With HSE06+D3(BJ), we obtain for C₈H₁₄O₄ (space group #1) (external pressure of 1 GPa) (remark: doubtful) a m_e* of 5.53 mₑ. Calculations on LaYO₃ (lanthanum yttrium oxide) (space group #13) with PBEsol yield a mean bond length between the Y site and its 6 nearest neighbours of 2.312 angstrom. Calculations on CdPtSi (space group Pnma) (on the lattice of MgPtSi) with MS2 yield a D(E) averaged from about 0.4 eV below to about 0.4 eV above E_F of 0.310 states/eV per atom. With WC, we obtain for Ba₃Fe₂O₉Sr (space group #164) (remark: doubtful: it includes the strain energy of another functional's geometry) a formation energy from the elements of -2.31 eV per atom. Calculations on BaGa₂Ni (space group #63) with PET-OMat-S (machine-learned potential) yield an atomic volume of 22.5 Å^3/atom. Calculations on TaIrGe (space group P-42m) with PBEsol yield a calculated band gap of 0.00 eV. When TaIrGe (cubic half-Heusler (LiAlSi-type), F-43m) is measured, the band gap is 1.64 eV (ceramic, 300 K, UV-vis diffuse reflectance). Calculations on Bi₅InSr₂ (space group #65) (applied [100]–[010] shear of +4.5%) with r2SCAN+SOC yield a D(E) averaged from about 0.2 eV below to about 0.2 eV above E_F of 0.552 states/eV per atom. Calculations on AgAlSc₄Se₈ (space group #111) (uniaxial strain ∥ [100]: -1.2%) with PBEsol yield an atomic volume of 27.4 Å^3/atom.